Simulation summary

formula  space group  case  experiment  method  remark  calculated bandgap [eV]
InAlO3  R3c  under biaxial strain of -0.5% in the (11-20) plane  -  HSE06@PBE  -  4.05
ZrHfN2  Pmmn  uniaxial [010] strain of -2.25%  -  SCAN  -  0.00
Na2SO  P31m  under biaxial strain of +2% in the (0001) plane  -  PBE0@PBE  -  3.11
GaAl2N3  Cm  -  GaAl2N3 (alloy, P63mc): band gap 4.87 eV (film, optical transmittance and reflectance)  LDA  -  3.28
TiNbCN  R3m  +2.25% [1-100]/[0001] shear strain  -  LAK  -  0.00
Ba2Ca3As2O2  I4/mmm  -  -  HSEsol  -  1.86
PbZnTe2  Pmn2_1  -  -  HSE06@PBE  -  0.91
TaReS2Se2  R3m  -  -  LDA  -  0.00
CuSnAl2S5  P3m1  in the CuGeAl2S5 lattice  -  rev-vdW-DF2  -  0.00
Au3In4Sn  P4mm  in the Cu3In4Sn lattice  -  PBE+D3(BJ)  -  0.00
Li3Cu2Zn3  P4mm  -  -  GGA-PBE  -  0.00
Ga3AlAs4  Cm  -  Ga0.75Al0.25As (alloy, F-43m): band gap 1.81 eV (film, 300 K, direct, reflectivity)  GGA-PBE  -  0.68
cuprite (Cu2O)  -  -  band gap 2.1 eV (direct)  GW (G0W0 from PBE)  -  1.24
monoclinic Ga2O3  -  +4.5% (001) biaxial strain, out-of-plane dimension fixed  unstrained Ga2O3 (beta, monoclinic, C2/m): band gap 4.6 eV (powder, 300 K, diffuse reflectance)  PBE+D3(BJ)  -  1.20
gupeiite (Fe3Si)  -  in the Fe3Al lattice  unstrained Fe3Si (Fm-3m): band gap 0 eV (metallic, no gap)  TPSS  -  0.00
Cd5Hg3Te8  Pm  under biaxial strain of +3% in the (010) plane  -  optB88-vdW  -  0.00
CdZnF4  I4_1/amd  -  -  HSE06@PBE  -  5.00
Cd2LiGe  F-43m  -  -  GGA-PBEsol  -  0.00
CsBiSeTe  Pmm2  -  -  GGA-PBE  doubtful: the gap is so narrow that the bands may be crossed or inverted  0.13
W3MoS6Se2  Imm2  +2% (010) biaxial strain, out-of-plane dimension fixed  -  GFN1-xTB (tight binding)  -  0.76
AlVC2  P6_3mc  -  -  optB88-vdW  -  0.68
GeSi5N8  Pm  -2.25% (100) biaxial strain, out-of-plane dimension fixed  -  GGA-PBE  -  4.35
LiSbS2  R-3m  in the LiSbSe2 lattice  -  r2SCAN+D3(BJ)  -  1.17
In2ScAlN4  Pm  under biaxial strain of +3% in the (100) plane  -  GGA-PBE  -  1.02
NiV2  Fm-3m  -  -  AM05  -  0.00
TaNbO4  Cmmm  at p = 6 GPa  -  GGA-PBEsol  -  0.00
CdZnSeTe  Pmm2  -  -  HSE  -  1.28
Fe2PtNi5  Pmm2  -  -  vdW-DF-C09  -  0.00
beta-InSe  P63/mmc  at 2 GPa  InSe (P63/mmc): band gap 1.34 eV (as the energy of the lowest free exciton, at 17 K, by optical absorption, on a single crystal)  HSE  -  1.18
KBiHf2O6  P4/mmm  -  -  PBE0  -  4.14
Eu2ZnSe3  I4/mmm  -  -  GGA-PBE  -  0.00
Mg2ZnO3  P-3m1  -  -  HSE06@PBE  -  4.97